## Mg2SiGeO6 [Cm], +2.25% shear deformation between [010] and [100]
DFT-PBEsol results
calculated smallest direct gap: 3.397 eV

## 1T-chromium ditelluride [P-3m1]
hybrid DFT (HSE06) results
largest single-site spin moment (m_max): 3.214 μB

## Re2S3Se, 2D sheet, lattice parameters set to W2S3Se values
revPBE results
calculated energy band gap: 0.0 eV

## La2AlGaO6 [R-3], at 5 GPa
DFT-PBE results
remark: doubtful
harmonic average of the effective mass of holes over crystal directions: 1.652 m0

## Bi2FeAlO6 [R3]
LAK results
remark: not the ground state
largest single-site spin moment (m_max): 4.136 μB

## molybdenum [Im-3m]
DFT-PBE results
N(E) within ~0.2 eV of EF: 0.615 states/eV per atom
mean Fermi velocity ⟨vF⟩: 8.058 10⁵ m/s
isotropically averaged Drude plasma energy: 8.821 eV
orientation-averaged ρλ product: 5.873 10⁻¹⁶ Ω m²
observed: plasma energy 7.2 eV (295 K, Drude fit); Mo (Im-3m): product of resistivity and mean free path 6.2 10⁻¹⁶ Ω m² (film, 295 K, by Fuchs' model, Fuchs-Sondheimer fit of resistivity against thickness)

## lithium aluminum selenide [Pna2_1]
rSCAN results
remark: doubtful: it includes the strain energy of another functional's geometry
E_form: -1.3 eV/atom

## BiSb [R3m]
DFT-PBEsol results
remark: without LO-TO splitting
highest Γ-point phonon frequency: 124 1/cm